Calculated properties

MnCd2 [Immm, no. 71] / DFT-r2SCAN / volume per atom: 19 Å³/atom
Ni3N [P6322, no. 182], (11-21)-oriented surface, NSP calculation / DFT-r2SCAN / surface formation energy: 1.7 J m⁻²
MgCu2 Laves phase / r2SCAN, for the best-conducting or the mean polarisation / lowest plasmon energy for the electric field along the most conductive direction or averaged over directions: 11.10 eV
CuAu-type CuInS2 / phonons at Γ and the response to a field (r2SCAN) / ε_s (AMSET input): 12.1 / effective polar optical phonon energy ħω_po: 33 meV
BaCaSiO3(CN2) [Cc, no. 9] / DFT-r2SCAN / E_form: -2.2 eV per atom
Rb5AlO4 [Pbca] / DFT-r2SCAN / mean free path above which phonons carry half of the heat at 300 K (Boltzmann transport, r²SCAN): 12.4 nm / four-phonon contribution to the total scattering rate of heat-carrying phonons at 300 K (BTE, r2SCAN): 12.4 %
Cs3Au7 [Cmmm, no. 65], (110)-oriented surface / r2SCAN+rVV10 / E_vac − E_F: 2.4 eV
ZnGa2SiSb4 [I-42m], carriers: both / a model fitted to full electron-phonon transport (PBEsol, on bands fitted to HSE06's, with spin-orbit coupling) / optimal orientation-averaged p-type S²σ from a model fitted to full e-ph matrix elements: 42 μW/(cm K²)
Y2SeS2 [P-3m1], carriers: holes / PBEsol, with the gap widened to HSE06's / optical dielectric constant ε_∞ with the gap opened to match HSE06: 6.5 / ε_static (E_g widened to the HSE06 value): 20.2
YZr2N3 [P4/nmm, no. 129], spin-orbit: if heavy / anisotropic Eliashberg theory in r2SCAN / anisotropic Eliashberg T_c (r2SCAN, with any spin-orbit correction): 13.2 K
Sn2SbAsTe2 [P3m1, no. 156] / r2SCAN+rVV10 / volume per atom: 30 Å³/atom
TiSnO4 [Pc, no. 7] / DFT-r2SCAN / E_form: -2.6 eV per atom
MgZn3Ti4O12 [R3, no. 146], temperature: 300 / DFT-HSE06 / lattice thermal conductivity along the most conductive direction at 300 K from the Boltzmann transport equation with HSE06: 4.84 W m⁻¹ K⁻¹ / average isotopically pure lattice thermal conductivity at 300 K (BTE, HSE06): 4.57 W m⁻¹ K⁻¹ / HSE06-BTE ratio of four-phonon to total scattering for heat-conducting modes at T = 300 K: 9.1 % / phonon mean free path at 50% cumulative lattice thermal conductivity at 300 K (BTE, HSE06): 43.9 nm / a-axis lattice thermal conductivity at 300 K (BTE, HSE06): 4.40 W m⁻¹ K⁻¹ / bb component of the lattice thermal conductivity tensor at 300 K (BTE with HSE06 force constants): 4.40 W m⁻¹ K⁻¹
MoO2F2 [R32, no. 155] / DFT-r2SCAN / volume per atom: 17 Å³/atom
K2SnSi3O9·H2O [P212121, no. 19] / DFT-r2SCAN / calculated E_gap: 4.9 eV
Ta2NiAl3 [R-3m, no. 166] / DFT-r2SCAN / density: 9.50 g cm⁻³ / energy relative to competing phases: 11 meV per atom / atomization energy per atom: 5.74 eV per atom / total DOS at the Fermi energy: 0.47 per eV per atom
Ga2Te5 [Cmc21, no. 36] / r2SCAN+rVV10 / shear modulus: 13 GPa / E-modulus: 31 GPa
KGaO2 [I-42d] / DFT-r2SCAN / volume per atom: 15 Å³/atom; vs experimental value: KGaO2 (Pbca): volume = 15.07 Å³/atom (diffraction)
NbVTc2 [Fm-3m, no. 225] / DFT-r2SCAN / volume per atom: 15 Å³/atom
In4S3 [C2/m] / DFT-r2SCAN / E_form: -0.6 eV per atom
NaBi(CO3)2 [Pmc21, no. 26] / rev-vdW-DF2 / E_form: -1.6 eV per atom
Mg7Be5Si6O24 [P1, no. 1] / DFT-r2SCAN / net spin moment: 0.0 μB per atom
Zr(SeO3)2 [P21, no. 4] / r2SCAN+rVV10 / net spin moment: 0.0 μB per atom
AgCd2GaSe2S2 [Cm, no. 8], (11-1)-oriented surface / r2SCAN+rVV10 / surface formation energy: 0.4 J m⁻²
BiMnAlO5 [Pbam] / r2SCAN+U / shear modulus: 92 GPa / E-modulus: 237 GPa
HfSn2O6 [Pnnm] / DFT-r2SCAN / E_form: -2.5 eV per atom
KNa4LiAlAs3 [P-1] / DFT-HSE06 / calculated E_gap: 1.4 eV
BaAg8 [Cmcm, no. 63] / DFT-PBEsol / E_form: -0.1 eV per atom
MgO2 [Pbca, no. 61] / DFT-r2SCAN / volume per atom: 10 Å³/atom
Sc4Sb3Se [Cmmm, no. 65] / DFT-r2SCAN / shear modulus: 45 GPa / E-modulus: 113 GPa
DySi3O [P-3m1, no. 164] / r2SCAN+rVV10 (remark: 4f levels left out) / calculated E_gap: 0.8 eV
Ta3Os [Pm-3n, no. 223], (221)-oriented surface / DFT-r2SCAN / E_vac − E_F: 3.9 eV